{"compound": "PtZrSr2O6", "space_group": "I4/m", "method": "N12-SX", "calculated smallest direct gap [eV]": 3.602}
{"compound": "C3H6O", "space_group": "P21/c", "measured": "volume 8.99 Å³/atom (240 K, diffraction)", "method": "rVV10", "volume [Å³ per atom]": 8.1}
{"compound": "Pb5In7", "space_group": "Pmm2", "method": "HSE06", "calculated band gap [eV]": 0.00}
{"compound": "ZnMnO2F2", "space_group": "Cmmm", "method": "rVV10", "volume [Å³ per atom]": 11.4}
{"compound": "TiLaP2", "space_group": "R-3m", "method": "PET-MAD-S 1.6 (machine-learned potential)", "elastic constant C44 [GPa]": 83.66, "Poisson's ratio (Hill average)": 0.213, "longitudinal speed of sound in a polycrystal [km/s]": 5.938, "transverse speed of sound in a polycrystal [km/s]": 3.587, "elastic Debye temperature [K]": 429.9}
{"compound": "Al3Ga2O8", "space_group": "C2/m", "method": "r2SCAN", "density of states within about 0.4 eV of the Fermi level [states/eV per atom]": 0.383}
{"compound": "SnSiC2", "space_group": "R3m", "method": "OFR2", "calculated band gap [eV]": 0.00}
{"compound": "Al3GaP3As", "space_group": "R3m", "system": "on the lattice of GaAl3P3Sb", "method": "r2SCAN", "remark": "doubtful", "mean electron effective mass [electron masses]": 0.35}
{"compound": "CrCu2ZnN", "space_group": "P4/mmm", "method": "AM05", "net magnetic moment [μB per atom]": 0.25}
{"compound": "C2N2O6S2", "space_group": "C2/c", "method": "r2SCAN+D3(BJ)-ATM", "remark": "doubtful", "hole mass (harmonic mean over directions) [m_e]": 7.060}
{"compound": "Al3Cu3Ag", "space_group": "R3m", "method": "r2SCAN", "density [g/cm³]": 6.444, "mean distance to the nearest neighbour [Å]": 2.589, "lattice constant a [Å]": 2.774, "lattice constant c [Å]": 44.02, "mean distance from the Ag site to its 12 nearest neighbours [Å]": 2.799}
{"compound": "RuCo4Ir3", "space_group": "Pmmm", "method": "PBEsol", "density of states within about 0.2 eV of the Fermi level [states/eV per atom]": 1.219, "spin polarisation near the Fermi level [%]": -6.03, "largest spin moment on one atom [μB]": 0.835}
{"compound": "C6H14N4O4Te2", "space_group": "P-1", "method": "rVV10", "remark": "without LO-TO splitting", "highest zone-center phonon frequency [cm⁻¹]": 3417}
{"compound": "Al3CoRh2Hf3", "space_group": "P-62m", "method": "SevenNet-0 (machine-learned potential)", "remark": "doubtful: it relaxed to a cell whose proportions differ from the given one's by over 8%", "elastic constant C44 [GPa]": 43.56, "Poisson's ratio (Hill average)": 0.422, "longitudinal speed of sound in a polycrystal [km/s]": 4.262, "transverse speed of sound in a polycrystal [km/s]": 1.564, "elastic Debye temperature [K]": 208.2}
{"compound": "C28H16N2", "space_group": "C2/c", "system": "at 1.5 GPa", "method": "rVV10", "lowest optical phonon at the zone centre (negative if imaginary) [cm⁻¹]": 25.76}
{"compound": "MoCu2Te4", "space_group": "I-42m", "method": "LMBJ", "hole mass (harmonic mean over directions) [m_e]": 0.422}
{"compound": "WMoTl2CaO8", "space_group": "R3m", "method": "r2SCAN", "volume [Å³ per atom]": 17.1}
{"compound": "CO2", "space_group": "P42/mnm", "system": "at 1.5 GPa", "measured": "CO2 (Pa-3) at ambient pressure: volume 14.82 Å³/atom (150 K, diffraction)", "method": "optB88-vdW", "volume [Å³ per atom]": 12.4}
{"compound": "Na2CaI4", "space_group": "C2/m", "method": "PBEsol", "volume [Å³ per atom]": 36.2}
{"compound": "FeNi7B4", "space_group": "Cmm2", "system": "+3% shear strain between [001] and [010]", "method": "AM05", "net magnetic moment [μB per atom]": 0.15}
{"compound": "PdZrCa2O6", "space_group": "Fm-3m", "method": "HSE06", "density [g/cm³]": 4.976, "mean distance to the nearest neighbour [Å]": 2.120, "lattice constant a [Å]": 7.932, "mean distance from the Ca site to its 12 nearest neighbours [Å]": 2.805}
{"compound": "Al8Ag2Ni2W3Ru", "space_group": "Fmmm", "system": "on the lattice of RuW3Ni2Cu2Al8", "method": "r2SCAN", "density of states within about 0.4 eV of the Fermi level [states/eV per atom]": 0.409, "shear modulus (Hill average) [GPa]": 83.86, "Young's modulus (Hill average) [GPa]": 221.6, "Poisson's ratio (Hill average)": 0.321, "longitudinal speed of sound in a polycrystal [km/s]": 5.897, "transverse speed of sound in a polycrystal [km/s]": 3.026}
{"compound": "Cu4HfZrSe6", "space_group": "Pm", "system": "+1.6% uniaxial strain along [010]", "method": "rev-vdW-DF2", "energy relative to the unstrained cell [meV/atom]": 1.718, "uniaxial stress, positive in tension [GPa]": 1.612}
{"compound": "Co4VTi", "space_group": "F-43m", "method": "MACE-MPA-0 (machine-learned potential)", "bulk modulus [GPa]": 168}